Compound; Symmetry; System; experiment; Method; Result
B3 HfN; -; -; -; PBEsol; "density of electronic states g(E) within roughly 0.2 eV on either side of the Fermi level 0.317 states/eV per atom; mean Fermi speed 7.483 10⁵ m/s; energy per atom referenced to the P63/mmc structure 333.4 meV/atom"
WReS4; P-6m2; at 6 GPa; -; r²SCAN+rVV10; density of electronic states g(E) within roughly 0.2 eV on either side of the Fermi level 0.549 states/eV per atom
Zn2SnGeO6; C2/m; +2% uniaxial strain along [001]; -; r2SCAN; "distance from germanium to the furthest atom in its first coordination sphere 1.988 angstrom; average lateral strain -0.270 %"
TaNbS₂Se₂; -; 2D form, +2% uniaxial strain along a shortest lattice vector, other dimensions held; -; PBE; density of electronic states g(E) within roughly 0.2 eV on either side of the Fermi level 0.517 states/eV per atom
c-Na₃PSe₄; -; -; -; LDA; ΔE_f -0.8 eV/atom
chalcopyrite CuGaSe₂; I4̄2d, tetragonal; -1.5% biaxial strain in the (001) plane; -; PET-OMAD-S+D3(BJ) (machine-learned potential); lowest ω_opt(Γ) (< 0 if imaginary) 51.59 cm^-1
AuCu; Pmmn, orthorhombic; -; AuCu (P4/mmm): volume = 14.39 Å³/atom (diffraction); MACE-MPA-0 (machine-learned potential); volume per atom 15 Å³/atom
KYZr₂O₆; P4/mmm, tetragonal; -; -; PBE; calculated energy band gap 2.7 eV
ScN; P6₃mc, hexagonal; on the lattice of InN; unstrained ScN (rock-salt, Fm-3m): smallest direct gap = 2.1 eV; HSE06; calculated E_g^dir 4.135 eV
BN; Fmm2, orthorhombic; -1.2% biaxial strain in the (010) plane; unstrained BN (hexagonal, P63/mmc): band gap = 5.9 eV (direct); HSE06@PBE; calculated energy band gap 4.7 eV
YScAl2N4; P2/m; -1.5% biaxial strain in the (001) plane, other dimensions held; -; LDA; "average nearest-neighbor distance ⟨d_NN⟩ 2.104 angstrom; shortest bond length from N to its first coordination sphere 2.052 angstrom; distance from nitrogen to the furthest atom in its first coordination sphere 2.264 angstrom"
TlInNP; R3m, rhombohedral; -; -; PBEsol; volume per atom 21 Å³/atom
Zn₄S₃Se; P3m1, trigonal; +1% biaxial strain in the (11-20) plane; -; PBEsol; volume per atom 20 Å³/atom
Te; C2/m, monoclinic; -; Te (hexagonal-rhombohedral, P3121): density = 6.24 g/cm³ (293 K); r2SCAN; "length of lattice vector a 7.637 angstrom; b-axis lattice constant 4.307 angstrom; c lattice constant 5.963 angstrom; crystallographic density D_x 6.481 g/cm³; average nearest-neighbor distance ⟨d_NN⟩ 3.057 angstrom; conventional unit-cell parameter β 90.94 deg"
K2NaCl3; I4/mmm; -; -; r2SCAN; electron effective mass 0.45 m0
AuAg₂In; P3m1, trigonal; +2.4% biaxial strain in the (11-20) plane; -; PET-OMat-S (machine-learned potential); volume per atom 20 Å³/atom